MACE-MPA-0 (machine-learned potential) run on In₄Bi intermetallic in P3̄m1, No. 164, -1.6% [11̄00] uniaxial strain finished: V/N = 28.8 A^3/atom
HISS run on Ag₄Al₃ intermetallic in Immm, No. 71, (001) in-plane biaxial strain of +1% finished: V/N = 16.7 A^3/atom
DFT-r2SCAN run on MgCd₃SSe₃ in R3m, No. 160, (0001) in-plane biaxial strain of +2% finished: V/N = 27.9 A^3/atom
BEEF-vdW run on K4NiSb2S8 in P-1 finished: V/N = 30.5 A^3/atom
DFT-HSE06 run on SrAgZn₂In intermetallic in Imm2, No. 44 finished: V/N = 23.5 A^3/atom
DFT-PBEsol run on BaAs₂B₂O₇ in R32, No. 155 finished: V/N = 12.7 A^3/atom
SG4 run on molybdenum selenide MoSe₃ in P6₃22, No. 182 finished: V/N = 22.2 A^3/atom
DFT-HSE06 run on InAl₃ intermetallic in C2/m, No. 12 finished: V/N = 19.0 A^3/atom
DFT-r2SCAN run on SiS₂ in Pna2₁, No. 33 finished: V/N = 22.2 A^3/atom; vs experimental value: SiS2 (I-42d): volume 21.34 Å³/atom (diffraction)
MACE-MPA-0 (machine-learned potential) run on TlVTe3 in C2221 finished: V/N = 31.3 A^3/atom
DFT-r2SCAN run on Ti₃Fe₂Zn intermetallic in P4/mmm, No. 123, at 5 GPa finished: V/N = 13.1 A^3/atom
DFT-PBEsol run on pyrite-type PbO₂ in Pa3̄, No. 205 finished: V/N = 12.9 A^3/atom; vs experimental value: PbO2 (P42/mnm): volume 13.88 Å³/atom (diffraction)
DFT-r2SCAN run on magnesium zinc mercury oxide MgZn₄HgO₆ in C2, No. 5 finished: V/N = 10.5 A^3/atom
HSE06+D3(BJ) run on Pt3TeS5 in Cm finished: V/N = 18.3 A^3/atom
rVV10 run on GeBi2SeTe3 in R3m, +3.6% biaxial strain in the (11-20) plane finished: V/N = 34.3 A^3/atom
r2SCAN+rVV10 run on cobalt aluminum indium germanide Co₄AlIn₂Ge in Pmmm, No. 47 finished: V/N = 13.3 A^3/atom
DFT-r2SCAN run on BaPb₃SbSe₂Br in Immm, No. 71 finished: V/N = 33.9 A^3/atom
r2SCAN+D4 run on strontium copper oxide SrCu₂O₂ in I4₁/amd, No. 141, -0.8% [110] uniaxial strain finished: V/N = 14.4 A^3/atom
DFT (LDA) run on Al5P4As in I-4, at 2 GPa finished: V/N = 20.1 A^3/atom
DFT-PBEsol run on ferruccite (NaBF4) in Cmcm finished: V/N = 12.2 A^3/atom; vs experimental value: volume 12.11 Å³/atom (diffraction)
PET-OMat-S (machine-learned potential) run on HfPdZn₂ intermetallic in F4̄3m, No. 216 finished: V/N = 16.2 A^3/atom
DFT-HSE06 run on cadmium vanadium oxide CdVO₃ in Cmcm, No. 63 finished: V/N = 16.1 A^3/atom; vs experimental value: CdVO3 (Pnma): volume 13.39 Å³/atom (diffraction)
DFT-PBEsol run on FeB-type MnB in Pnma, No. 62, (100) in-plane biaxial strain of +1% finished: V/N = 8.2 A^3/atom; vs experimental value: unstrained MnB (Pnma): volume 8.58 Å³/atom (diffraction)
r2SCAN+D3(BJ)-ATM+SOC run on strontium gallium thallium sulfide SrGaTlS₄ in P4/nbm, No. 125 finished: V/N = 24.5 A^3/atom
PBEsol+D3 run on SrLa2SnO6 in R3 finished: V/N = 15.6 A^3/atom
PET-OMAD-S (machine-learned potential) run on lead cadmium telluride Pb₃CdTe₄ in Pmmm, No. 47 finished: V/N = 31.8 A^3/atom
PET-OMAD-S (machine-learned potential) run on Ag₃AsO₄ in P4̄3n, No. 218, (001) in-plane biaxial strain of +3% finished: V/N = 14.5 A^3/atom; vs experimental value: unstrained Ag3AsO4 (P-43n): volume 14.31 Å³/atom (diffraction)
LAK run on Ti₂Zn₂NiCuAl₂ in P4̄m2, No. 115 finished: V/N = 14.3 A^3/atom
DFT-r2SCAN run on CaCdCu in P4/nmm finished: V/N = 22.9 A^3/atom
DFT-PBEsol run on Hf₂NSe in P6₃/mmc, No. 194 finished: V/N = 15.0 A^3/atom
DFT-HSE06 run on Hf₂Ru₃Sn intermetallic in P3̄m1, No. 164 finished: V/N = 16.5 A^3/atom
DFT-PBEsol run on K3GeSe3 in C2/m, -2.4% biaxial strain in the (010) plane finished: V/N = 29.9 A^3/atom